{"formula": "half-Heusler TiCoSb", "case": "temperature: 300", "xc": "Boltzmann equation in the hybrid HSE06", "average κ_L at 300 K (HSE06, BTE) [W/(m·K)]": 26.87, "phonon thermal conductivity κ_ph in the direction where it is lowest, from the Boltzmann equation with HSE06 at 300 K [W/(m·K)]": 26.87, "ratio of largest to smallest principal lattice thermal conductivity at 300 K from the phonon Boltzmann equation at the HSE06 level": 1.00, "avg. phonon linewidth/frequency (300 K, BTE, HSE06) [%]": 0.40, "ratio of coherences' conductivity κ_C to total lattice thermal conductivity at 300 K (Boltzmann equation, HSE06) [%]": 0.00, "experiment": "thermal conductivity 19 W/(m K) (polycrystal, 295 K)"}
{"formula": "Y3Pt", "sg": "No. 62", "case": "(010) slab", "xc": "r²SCAN", "specific surface energy [J m⁻²]": 1.05}
{"formula": "AgCd2AlO4", "sg": "No. 121", "xc": "r²SCAN", "formation energy [eV per atom]": -1.61}
{"formula": "InTa2Se4", "sg": "No. 44", "xc": "r²SCAN, intrinsic part, bands filled at 300 K", "SHC for spin along the spin-current direction (r2SCAN) [ħ/e S/cm]": 45, "intrinsic spin Hall conductivity calculated with r²SCAN [ħ/e S/cm]": -49}
{"formula": "TlBrF", "sg": "No. 6", "xc": "r²SCAN's bands fitted to HSE06's (with spin-orbit coupling)", "HSE06+SOC band gap of the bands used [eV]": 2.62}
{"formula": "CaMgNi4", "sg": "No. 216", "xc": "r²SCAN", "width of the hyperbolic energy window [eV]": 0.00, "C*_ab": 10, "L* colour parameter": 82.6, "a*": -2, "b*": 10, "smallest principal plasma frequency ħω_p [eV]": 3.36}
{"formula": "Cs2GeSe3", "sg": "No. 12", "xc": "r²SCAN+rVV10", "highest principal lattice thermal conductivity (LTC) at 300 K from an r2SCAN phonon BTE calculation [W/(m·K)]": 0.64}
{"formula": "Fe4CoB2P", "sg": "No. 140", "case": "(114) slab", "xc": "r²SCAN", "specific surface energy [J m⁻²]": 2.11}
{"formula": "GaZr3N2", "sg": "P63/mmc", "xc": "r²SCAN", "cell volume per atom [Å³/atom]": 14.7}
{"formula": "Sn5O6", "sg": "No. 14", "xc": "r²SCAN+rVV10", "vertical energy gap from the conduction band edge to the next band up [eV]": 0.22, "smallest energy separation to the next band among states near the valence band maximum [eV]": 0.04, "lowest hole effective mass in any crystal direction [m0]": 0.54, "hole effective mass in the heaviest direction [m0]": 2.72, "abs(E_v↑ − E_v↓) [eV]": 0.00, "splitting between the top two valence bands at the VBM [eV]": 0.92}
{"formula": "Y5Os2O12", "sg": "No. 12", "xc": "r²SCAN", "G [GPa]": 79, "Young's modulus of elasticity [GPa]": 207}
{"formula": "Fe8Ga2Sn", "sg": "No. 12", "xc": "r²SCAN+DMFT at 600 K with a fixed double counting", "sensitivity of the electrical resistivity to a factor-of-ten decrease in the assumed scattering rate [%]": 2, "DMFT power factor in the paramagnetic state at 600 K [μW/(cm K²)]": 0.0, "electronic contribution to the thermal conductivity of the paramagnetic phase at 600 K (DMFT) [W/(m·K)]": 9.5}
{"formula": "La5Zn2O2", "sg": "No. 46", "xc": "r²SCAN+rVV10", "density [g/cc]": 6.09, "formation energy ΔE_cp relative to the most competing phases [meV atom⁻¹]": 74, "cohesion energy [eV per atom]": 4.82, "N(E_F) [per eV per atom]": 0.54}
{"formula": "Rh2Pt7", "sg": "P-31m", "xc": "r²SCAN+rVV10", "maximum local magnetic moment [Bohr magnetons]": 1.01, "net magnetization [T]": 0.41, "magnitude of the spin polarization at the Fermi level [%]": 2, "FM stabilisation energy against the most favourable competing order [meV per magnetic atom]": 11}
{"formula": "TlSc4S3", "sg": "No. 194", "xc": "r²SCAN", "cell volume per atom [Å³/atom]": 19.4}
{"formula": "PbTi2O6", "sg": "No. 12", "xc": "DD-RSH-CAM with spin-orbit coupling", "computed VBM–CBM gap [eV]": 2.84}
{"formula": "Ta4Nb4W", "sg": "No. 139", "case": "spin-orbit: if heavy", "xc": "the Boltzmann equation for a metal (on r²SCAN's electron-phonon coupling, with PBEsol's spin-orbit correction)", "ρ_ph(300 K) from r2SCAN with any SOC correction [μΩ cm]": 25.47, "intrinsic (phonon-limited) resistivity along the easy transport direction at 300 K [μΩ cm]": 16.27, "maximum-to-minimum directional resistivity ratio": 2.18, "electron mean free path λ at 300 K (r2SCAN, with any SOC correction) [nm]": 2.9, "τ_Drude (300 K, r2SCAN, SOC-corrected where applicable) [fs]": 5.0, "line resistivity at 8 nm linewidth and 300 K (square cross-section, r2SCAN with any spin-orbit coupling correction) [μΩ cm]": 20.7}
{"formula": "SrSn2O3", "sg": "Pnma", "xc": "Boltzmann equation in r²SCAN+rVV10", "off-diagonal share of the lattice thermal conductivity at 300 K from r2SCAN Boltzmann transport [%]": 12.90, "mean phonon Γ/ω at 300 K (r2SCAN BTE) [%]": 7.22, "average κ_lat (r2SCAN+vdW, 300 K) [W/(m·K)]": 1.82}
{"formula": "CdI2-type SiS2", "xc": "Boltzmann equation in r²SCAN+rVV10", "off-diagonal share of the lattice thermal conductivity at 300 K from r2SCAN Boltzmann transport [%]": 0.57, "max/min LTC anisotropy at 300 K (DFT-r2SCAN + BTE)": 12.25, "worst-direction phonon thermal conductivity k_ph at 300 K (Boltzmann transport, r2SCAN) [W/(m·K)]": 2.90, "mean phonon Γ/ω at 300 K (r2SCAN BTE) [%]": 1.03, "lattice thermal conductivity (κ_xx + κ_yy + κ_zz)/3 at 300 K (r2SCAN, BTE) [W/(m·K)]": 24.65}
{"formula": "Ag2BeGeSe4", "sg": "No. 82", "xc": "AMSET (on HSE06's bands)", "electron drift mobility in the photodiode [cm2/V·s]": 380.6, "hole mobility in the photodiode [cm2/V·s]": 57.9}
{"formula": "CsCl-type TlI", "sg": "Pm-3m", "case": "(211) surface", "xc": "r²SCAN", "specific surface energy [J m⁻²]": 0.14}
{"formula": "HgCd2Te3", "sg": "No. 9", "xc": "r²SCAN+rVV10", "density [g/cc]": 6.46, "formation energy ΔE_cp relative to the most competing phases [meV atom⁻¹]": 4, "cohesion energy [eV per atom]": 2.21}
{"formula": "In3Te2", "sg": "No. 166", "xc": "r²SCAN+rVV10", "density [g/cc]": 6.61, "formation energy ΔE_cp relative to the most competing phases [meV atom⁻¹]": 15, "cohesion energy [eV per atom]": 2.93, "N(E_F) [per eV per atom]": 0.33}
{"formula": "VPd6Al", "sg": "No. 123", "case": "(113) slab", "xc": "GGA-PBEsol", "work function φ [eV]": 4.84}
{"formula": "Li11TiBi5", "sg": "No. 8", "xc": "HSE06", "computed VBM–CBM gap [eV]": 0.50}
{"formula": "SnP2Se3S3", "sg": "No. 146", "xc": "AMSET without the carriers' screening of phonons (r²SCAN's bands fitted to HSE06's, with spin-orbit coupling)", "AMSET hole drift mobility at T = 600 K [cm2/V·s]": 7, "Seebeck coefficient calculated with AMSET at 600 K and a hole concentration of 10¹⁹ cm⁻³ [μV/K]": 484, "AMSET hole mobility along the second-best axis at 600 K [cm2/V·s]": 10, "polar optical phonon scattering rate of holes in the pure crystal at 600 K [per ps]": 209.6, "fraction of hole scattering due to polar phonons in the pure crystal at 600 K [%]": 86, "AMSET electrical conductivity at 600 K for a hole concentration of 10¹⁹ cm⁻³ [S/cm]": 9}
{"formula": "NaLa4S5", "sg": "No. 87", "case": "temperature: 300", "xc": "Boltzmann equation in PBEsol", "remark": "without scattering by electrons; metallic, and in good metals electrons carry most of the heat; the lattice part leaves out scattering by electrons, so may be too high", "directionally averaged lattice thermal conductivity κ_l at 300 K from the phonon BTE with PBEsol force constants [W/(m·K)]": 16.54, "smallest eigenvalue of κ_lat (PBEsol, phonon BTE, T = 300 K) [W/(m·K)]": 13.45, "κ_L,max/κ_L,min at 300 K from the PBEsol phonon BTE": 1.69}
{"formula": "Ti2ReB2", "sg": "No. 127", "xc": "r²SCAN", "formation energy [eV per atom]": -0.90}
{"formula": "Cu2BeGeSe4", "sg": "No. 82", "xc": "HSE06", "computed lowest direct bandgap [eV]": 1.57, "density [g/cc]": 5.33, "formation energy ΔE_cp relative to the most competing phases [meV atom⁻¹]": -9}
{"formula": "AgAlSiO4", "sg": "No. 161", "xc": "r²SCAN", "remark": "without LO-TO splitting", "top zone-centre optical mode [1/cm]": 1124}
{"formula": "K4Fe(P3O9)2·4H2O", "sg": "No. 2", "xc": "r²SCAN+U", "density [g/cc]": 2.46, "formation energy ΔE_cp relative to the most competing phases [meV atom⁻¹]": 41}
{"formula": "Ti3Sn", "sg": "No. 223", "xc": "r²SCAN", "formation energy [eV per atom]": -0.34}